First-principles data

Compound & Space group & System & Theory & Remark & Result & measured \\
\hline
SiN2 & Pa-3 & (110) surface, 6.3 Å film & r²SCAN & - & surface energy γ 4.63 J/m² & - \\
YZr2N3 & I4/mmm & (001) surface, 13.9 Å film & optB86b-vdW & doubtful: it includes the strain energy of another functional's geometry & surface energy γ 1.89 J/m² & - \\
Sc5Ru4In & P4/mmm & (101) surface, 9.4 Å film & r2SCAN+SOC & - & density of states within about 0.2 eV of the Fermi energy 0.772 states/eV per atom & - \\
NbRuAl2 & P4/mmm & - & LAK & - & formation energy -0.61 eV per atom & - \\
Al8C3N4 & R-3m & Be substituting for Al (next to 3 C), 1 in 24 & r2SCAN+SOC & - & density of states within about 0.4 eV of the Fermi energy 0.108 states/eV per atom & - \\
Ag3Cu4 & R3 & neutral Ag vacancy, 28-atom cell & r²SCAN & - & density of states within about 0.4 eV of the Fermi energy 0.282 states/eV per atom & - \\
Pd7Cu3 & C2/m & neutral H interstitial, 30-atom cell & SOGGA & - & density of states within about 0.4 eV of the Fermi energy 1.032 states/eV per atom & - \\
Sr2AlGeAs & P2_1/m, monoclinic & (100) surface plane, 14.6 Å thick & r²SCAN & - & electron affinity χ 2.87 eV & - \\
Ga3AlP2As2 & Pm, monoclinic & point defect C_P (next to 4 Ga), 1 of 8 replaced & mTASK & - & calculated largest eigenvalue gap in the neighborhood of the Fermi level 2.156 eV; calculated energy gap between occupied and unoccupied states 0.000 eV & - \\
La4MnOS6 & P6_3mc, hexagonal & point defect F_O, 1 of 4 replaced & HSE & not the ground state & calculated largest eigenvalue gap in the neighborhood of the Fermi level 2.474 eV; calculated energy gap between occupied and unoccupied states 0.300 eV; total spin moment per cell 19 μB; highest spin moment of any atom 4.443 μB & - \\
AgGeTaO5 & C2/c, monoclinic & point defect Mg_Ag, 1 of 4 replaced & r²SCAN & - & unit-cell parameter a 7.023 Å; b 8.826 Å; c lattice constant 7.486 Å; mean dopant–neighbour distance over the 7 closest atoms 2.395 Å; atomic volume change ΔΩ/Ω0 -0.674 % & - \\
Cu5Sn & F-43m & Zn substituting for Sn, 1 in 4 & LAK & - & density of states within about 0.4 eV of the Fermi energy 0.368 states/eV per atom & - \\
BaSrMgAs2 & Cmc2_1, orthorhombic & (100) surface plane, 9.0 Å thick & vdW-DF-cx & - & ionization potential (IP) 3.06 eV & - \\
Mo3Pd2N & P4_132, cubic & - & r²SCAN & - & unit-cell parameter a 6.824 Å & a = 6.817 Å (synchrotron powder X-ray diffraction) \\
Hf4Ti2CN5 & P3m1 & neutral N-on-C antisite, 48-atom cell & SOGGA & - & density of states within about 0.4 eV of the Fermi energy 0.304 states/eV per atom & - \\
K2H2AlOF5 & Cmcm, orthorhombic & point defect Pb_Al, 1 of 4 replaced & r²SCAN & - & calculated largest eigenvalue gap in the neighborhood of the Fermi level 4.712 eV; calculated energy gap between occupied and unoccupied states 0.637 eV & - \\
Hf5Zn & P4/mmm, tetragonal & point defect V_Zn^{0}, Zn-rich limit, 24-atom supercell & GGA-PBEsol & - & energy of formation 1.62 eV & - \\
Fe3Ni & R-3m, rhombohedral & (0001) surface plane, 5.7 Å thick & GGA-PBEsol & - & density of states within about 0.2 eV of the Fermi energy 1.011 states/eV per atom; spin polarization near the Fermi level -52.15 %; highest spin moment of any atom 2.936 μB & - \\
La5YAg4 & P4/mmm, tetragonal & (101) surface plane, 11.0 Å thick & optB88-vdW & - & density of states within about 0.2 eV of the Fermi energy 1.310 states/eV per atom & - \\
cubic magnesium dioxide & - & point defect Br_O, 1 of 32 replaced & r²SCAN & - & substitutional energy 3.80 eV & - \\
CaAuIn & Pnma, orthorhombic & (100) surface plane, 3.6 Å thick & WC & doubtful & density of states within about 0.2 eV of the Fermi energy 0.510 states/eV per atom & - \\
La6BiAs3Te2 & P-1, triclinic & - & DFT-LDA & - & density of states within about 0.4 eV of the Fermi energy 0.363 states/eV per atom & - \\
ordered InAs0.25Sb0.75 & I-42m, tetragonal & point defect In_Sb^{0} (site 2 of 2), relative to the pure elements, supercell of 32 atoms & SG4 & doubtful: the k-mesh, or the interpolation on it, may be too coarse & energy of formation 0.99 eV & - \\
Ti3VRu2Si4 & Amm2, orthorhombic & - & GGA-PBEsol & doubtful: the cell and its end members may not have kept one structure & energy of mixing ΔE_mix (reference states: Ti2RuSi2 and V2RuSi2, both in space group P4/mbm) 4.265 meV/atom & - \\
CrAl3 & - & (0001) slab, approximately 9 Å thick & MS0 & doubtful & WF 4.31 eV & - \\
MnB & Cmcm & - & r²SCAN & - & density of states within about 0.2 eV of the Fermi energy 0.317 states/eV per atom; average band velocity magnitude at EF 3.369 10⁵ m/s; spin polarization near the Fermi level 10.02 %; highest spin moment of any atom 2.234 μB & - \\
T′-La2CuO4 & I4/mmm & K substituting for La, 1 in 10 & GGA-PBEsol & - & substitutional energy 8.73 eV & - \\
V3MoB4 & Pm, monoclinic & - & r²SCAN & - & density of states within about 0.4 eV of the Fermi energy 0.357 states/eV per atom; shear modulus (VRH average) 236.0 GPa; polycrystalline Young's modulus (Hill) 559.6 GPa; energy of mixing ΔE_mix (reference states: VB and MoB, both in space group Pnma) -17.05 meV/atom; Hill-averaged Poisson ratio 0.186; longitudinal sound speed in the polycrystalline material 9.706 km/s & - \\
ordered Ga0.75Al0.25P & I2_12_12_1, orthorhombic & point defect V_P^{0} (next to 4 Ga), relative to the pure elements, supercell of 32 atoms & r²SCAN & - & energy of formation 3.85 eV & - \\
Y6Sb5Se & C2/m & (010) surface, 12.8 Å film & r²SCAN & - & average distance from each atom to its closest neighbor 2.999 Å; separation of the film's two opposite outermost atomic planes 11.21 Å; shortest interatomic distance 2.844 Å & - \\
Mg2CdZn2Se5 & P1, triclinic & point defect V_Se^{0} (next to 4 Mg), calculated in a cell of 30 atoms & MVS & - & calculated largest eigenvalue gap in the neighborhood of the Fermi level 2.219 eV; calculated energy gap between occupied and unoccupied states 2.219 eV & - \\
LuS2 & C2/m & - & HSE & - & ΘD (elastic) 292.4 K & - \\